Computed values

| formula | space group | case | method | remark | result | measured |
|---|---|---|---|---|---|---|
| CaSiB3 | Cmmm | - | r2SCAN meta-GGA | - | G-modulus 82 GPa; tensile modulus 201 GPa | - |
| Pa3Ir3Sb4 | I-43d | - | r2SCAN meta-GGA | - | V/N 22 Å3/atom | - |
| EuHgPb | P6_3mc | - | r²SCAN+rVV10 | the magnetic order is undecided | largest atomic magnetic moment 6.91 μB; net magnetization 0.00 T; magnitude of the spin polarisation of the Fermi-level density of states 0.0 %; energy change from FM to the most stable non-FM ordering -1 meV per magnetic atom | - |
| Ag2FeSnSe4 | Pmn21 | - | r²SCAN+rVV10 | - | V/N 26 Å3/atom | - |
| CoO(OH)2 | P2_12_12_1 | - | r²SCAN+U+rVV10 | - | ρ_calc 4.28 g/cm^3; energy relative to competing phases 149 meV per atom | - |
| BaSrMn2O6 | P-6m2 | - | r²SCAN+U | - | V/N 13 Å3/atom | - |
| FeVMoO7 | P6_3 | - | r²SCAN+U | - | E_f -2.0 eV per atom | - |
| Zr2Cu | Cmce | - | r2SCAN meta-GGA | - | E_f 0.1 eV per atom | Zr2Cu (I4/mmm): formation enthalpy -33 kJ/mol (by calorimetry) |
| CdZnSiTe4 | I-4 | - | HSE06 hybrid DFT | - | computed direct band gap 1.67 eV | - |
| Ba4Co4O11 | R-3m | - | r²SCAN+U | - | ρ_calc 5.95 g/cm^3 | - |
| Sr4ZrRu3O12 | P21/c | transition: Curie | r²SCAN linear response, Monte Carlo | - | Curie temperature from linear response 436 K | - |
| FeCo4Ge3 | Im-3m | - | r2SCAN meta-GGA | - | V/N 12 Å3/atom | - |
| MnRuBr6 | C2 | double counting: following, kelvin: 600 | PBEsol+DMFT at 600 K, paramagnetic | - | paramagnetic DFT+DMFT gap 0.3 eV; largest long-time local moment (z component, paramagnetic DMFT) 4.8 μB; largest equal-time local moment along one axis in DMFT 4.80 μB | - |
| CsLiCd3Te4 | R3m | - | r2SCAN meta-GGA | - | ρ_calc 5.14 g/cm^3; energy relative to competing phases 42 meV per atom | - |
| Li5CuO2S | P4/mmm | - | r2SCAN meta-GGA | - | net magnetic moment μ 0.0 Bohr magnetons per atom | - |
| Lu2PaS4 | P2/m | - | r2SCAN meta-GGA | the magnetic order is undecided | largest atomic magnetic moment 0.91 μB; net magnetization 0.10 T; magnitude of the spin polarisation of the Fermi-level density of states 21 %; energy change from FM to the most stable non-FM ordering 2 meV per magnetic atom | - |
| TiSiO4 | I41/amd | no spin | r²SCAN+rVV10 | - | computed direct band gap 3.22 eV | - |
| CsTl2TaTe4 | I-42m | - | r²SCAN+rVV10 | - | net magnetic moment μ 0.0 Bohr magnetons per atom | - |
| Ti4Si2O11 | P-1 | - | HSE06 hybrid DFT | - | HSE06 band gap 0.85 eV | - |
| Li2VO3 | Fddd | - | r²SCAN+U | - | largest atomic magnetic moment 0.78 μB; net magnetization 0.00 T; energy change from FM to the most stable non-FM ordering -8 meV per magnetic atom | - |
| TiNiP | P-62m | - | r2SCAN meta-GGA | - | G-modulus 112 GPa; tensile modulus 282 GPa | - |
| Mn2V3O8 | R-3 | - | r²SCAN+U | - | V/N 11 Å3/atom | - |
| Li4MnH6 | Im-3m | - | r2SCAN meta-GGA | - | maximum spin polarization of the current over all directions 0.0 %; maximum altermagnetic splitting ΔE_max 0.00 eV; mean altermagnetic band splitting 0.000 eV | - |
| Li4Ti3O7 | P1 | - | r²SCAN+U | - | ρ_calc 3.75 g/cm^3; energy relative to competing phases 2 meV per atom | - |
| TlBO2 (thallium(I) metaborate) | P-6m2 | - | r2SCAN meta-GGA | - | net magnetic moment μ 0.0 Bohr magnetons per atom | - |
| Sc2MgMn3P3 | Amm2 | - | r2SCAN meta-GGA | - | V/N 15 Å3/atom | - |
| Rb2AgHgF6 | I4/mmm | - | r2SCAN meta-GGA | - | V/N 18 Å3/atom | - |
| WO3 | P6mm | - | r2SCAN meta-GGA | - | V/N 14 Å3/atom | WO3 (P21/c): volume 13.22 Å³/atom (diffraction) |
| Ba2LaSbO6 | R-3 | - | HSE06 hybrid DFT | - | E_f -2.7 eV per atom | - |
| LuSbTe | P4/nmm | - | r²SCAN+rVV10 | - | V/N 27 Å3/atom | - |
| NaCr2F6 | P-31c | - | GGA-PBE | - | ρ_calc 3.61 g/cm^3; energy relative to competing phases 63 meV per atom; cohesion energy 4.35 eV per atom; Fermi-level density of states 0.25 per eV per atom | - |
| perovskite strontium tin oxide | Pnma | - | r2SCAN meta-GGA | - | ρ_calc 6.37 g/cm^3; energy relative to competing phases -39 meV per atom; cohesion energy 5.20 eV per atom | density 6.434 g/cm³ (perovskite, from unit-cell volume) |